First-principles data

With DFT-PBEsol, we obtain for Lu2Ni2GaGe3 [Amm2] a theoretical VBM–CBM gap of 0.00 eV.
Calculations on GaNb(PO4)2(SO4) [Cc] with an optimally tuned hybrid with spin-orbit coupling yield a theoretical VBM–CBM gap of 5.97 eV.
With DFT-HSE06, we obtain for In2Se5 [C2/m] a theoretical VBM–CBM gap of 1.53 eV.
Calculations on CuAu-I ordered InGaAs2 [P-4m2] with DFT-HSE06 yield a theoretical VBM–CBM gap of 0.63 eV. In the lab, Ga0.5In0.5As (alloy, F-43m) shows a band gap of 0.75 eV.
Calculations on Li24RhNb7O32 [Cm] with DFT-r2SCAN yield a theoretical VBM–CBM gap of 0.39 eV.
Calculations on MgSeO4 [Cmcm] with r2SCAN+U+rVV10 yield a theoretical VBM–CBM gap of 4.00 eV.
Calculations on ilmenite-type MgGeO3 [R-3] with DFT-HSE06 yield a theoretical VBM–CBM gap of 5.91 eV. As measured, MgGeO3 (Pbca) has an optical gap of 5.68 eV (polycrystal, 295 K, diffuse reflectance).
Calculations on Mg2HgTe3 [I-4m2] with DFT-HSE06 yield a theoretical VBM–CBM gap of 1.81 eV.
Calculations on Nb3Al2C [P4_132] with DFT-HSE06 yield a theoretical VBM–CBM gap of 0.00 eV.
With DFT-HSE06, we obtain for Al2GeSe [I-42d] a theoretical VBM–CBM gap of 1.79 eV.
Calculations on YInO3 [P63cm] with DFT-HSE06 yield a theoretical VBM–CBM gap of 3.60 eV. Measurements on it find a band gap of 3.8 eV (powder, diffuse reflectance edge).
With DFT-HSE06, we obtain for Ca26ZnF54 [Fm-3m] a theoretical VBM–CBM gap of 8.77 eV.
Calculations on Sc3Cu2Ag [P4/mmm] with r2SCAN+rVV10 yield a theoretical VBM–CBM gap of 0.00 eV.
Calculations on elpasolite Cs2NaYF6 with an optimally tuned hybrid with spin-orbit coupling yield a theoretical VBM–CBM gap of 12.10 eV.
With DFT-HSE06, we obtain for stannite Cu2ZnSiS4 [I-42m] a theoretical VBM–CBM gap of 2.56 eV. Measurements on Cu2ZnSiS4 (orthorhombic, wurtzite-derived, Pmn21) find a band gap of 3.04 eV.
With DFT-r2SCAN, we obtain for LuPt2B [P6_222] a theoretical VBM–CBM gap of 0.00 eV.
Calculations on TlSbTe2 [R-3m] with DFT-r2SCAN yield a theoretical VBM–CBM gap of 0.32 eV.
Calculations on CaTa2O6 [Pnma] with evGW0 yield a theoretical VBM–CBM gap of 5.84 eV. As measured, CaTa2O6 (phase not stated) has a band gap of 4.0 eV.
With DFT-HSE06, we obtain for KNaSiF6 [Pnma] a theoretical VBM–CBM gap of 9.77 eV.
Calculations on Ti3SnC [P4/mbm] (no spin) with DFT-r2SCAN yield a theoretical VBM–CBM gap of 0.00 eV.
Calculations on Pr4Pt3Te [Cmcm] with DFT-HSE06 (remark: 4f levels left out) yield a theoretical VBM–CBM gap of 0.00 eV.
With r2SCAN+rVV10, we obtain for skutterudite IrSb3 a theoretical VBM–CBM gap of 0.41 eV.
Calculations on AcN [P6_3mc] with DFT-HSE06 yield a theoretical VBM–CBM gap of 0.85 eV.
With DFT-HSE06, we obtain for tetragonal AgGaS2 a theoretical VBM–CBM gap of 2.25 eV. In experiments on it, the band gap is 2.58 eV.
With DFT-HSE06, we obtain for AsSe2 [C2] a theoretical VBM–CBM gap of 1.63 eV.
With PBE0, we obtain for Hf7Ru(P2O7)8 [P1] a theoretical VBM–CBM gap of 3.03 eV.
With DD-r2SCANH with spin-orbit coupling, we obtain for Bi2TiO5 [Cmc21] a theoretical VBM–CBM gap of 4.04 eV.
Calculations on ordered Mg0.5Zn0.5Te [P-4m2] with G0W0 with spin-orbit coupling yield a theoretical VBM–CBM gap of 2.84 eV.
Calculations on defect chalcopyrite HgAl2Te4 with DFT-HSE06 yield a theoretical VBM–CBM gap of 1.93 eV.
With DFT-HSE06, we obtain for rocksaline MgMoN2 a theoretical VBM–CBM gap of 1.22 eV.
With DD-r2SCANH, we obtain for Ca3Al2O6 [R-3] a theoretical VBM–CBM gap of 6.66 eV.
Calculations on La2Pd3Au4 [Fmmm] with DFT-r2SCAN yield a theoretical VBM–CBM gap of 0.00 eV.